When Sn<sub>2</sub>CSiO<sub>8</sub> (C2) is calculated with DFT (PBE), the shortest Sn nearest-neighbour distance is 1.962 Å and the d<sub>max</sub> from Sn to its first coordination shell is 2.016 Å.

We ran SevenNet-0+D3(BJ) (machine-learned potential) on monoclinic HfO<sub>2</sub> and found that its V/N is 11.4 Å3/atom. In experiments on it, the volume is 11.53 Å³/atom (diffraction).

When Mn<sub>3</sub>CuAs<sub>2</sub> (P4mm) (+1.2% axial strain in the [110] direction) is calculated with DFT (LDA), the N(E) within ~0.2 eV of E<sub>F</sub> is 0.676 states/eV per atom, the spin polarization around the Fermi energy is -30.31 % and the max. atomic spin moment m<sub>s</sub> is 3.414 μB.

When NbMoS<sub>3</sub>Se (P3m1) is calculated with r2SCAN+rVV10, the calculated energy band gap is 0.00 eV.

We ran DFT (r2SCAN) on LuLaTa<sub>2</sub>O<sub>8</sub> (P2) and found that its V/N is 12.9 Å3/atom.

We ran DFT (r2SCAN) on Si11C (Pm) (+0.5% biaxial strain in the (001) plane) and found that its V/N is 18.4 Å3/atom.

We ran PET-MAD-S 1.6 (machine-learned potential) on corundum-type Ga<sub>2</sub>O<sub>3</sub> ((0001)-plane biaxial strain: +3%) and found that its V/N is 10.0 Å3/atom. When unstrained Ga2O3 (C2/m) is measured, the volume is 10.44 Å³/atom (273 K, diffraction).

When Zn<sub>2</sub>Al<sub>2</sub>O<sub>5</sub> (P6<sub>3</sub>/mmc) is calculated with SevenNet-0 (machine-learned potential), the V/N is 10.6 Å3/atom.

When orthorhombic TbCo₆Ga₆ (No. 71) is calculated with DFT (PBE), the E<sub>form</sub> is -0.32 eV/atom.

We ran DFT (PBEsol) on PbGe (R3m) and found that its N(E) within ~0.2 eV of E<sub>F</sub> is 0.236 states/eV per atom.

We ran PET-OMat-S (machine-learned potential) on a sheet of BiSbSTe<sub>2</sub> and found that its E<sub>form</sub> is -0.19 eV/atom.

We ran SevenNet-l3i5 (machine-learned potential) on TiV<sub>2</sub>NbO<sub>8</sub> (Pmmm) and found that its polycrystalline shear modulus in the Voigt-Reuss-Hill approximation is 50.82 GPa, its aggregate Young's modulus Y (VRH) is 141.8 GPa, its ν<sub>VRH</sub> is 0.395, its v<sub>L</sub> (polycrystal) is 7.936 km s⁻¹, its S-wave velocity of the polycrystalline material is 3.310 km s⁻¹ and its Debye temperature from elastic wave velocities is 500.4 K.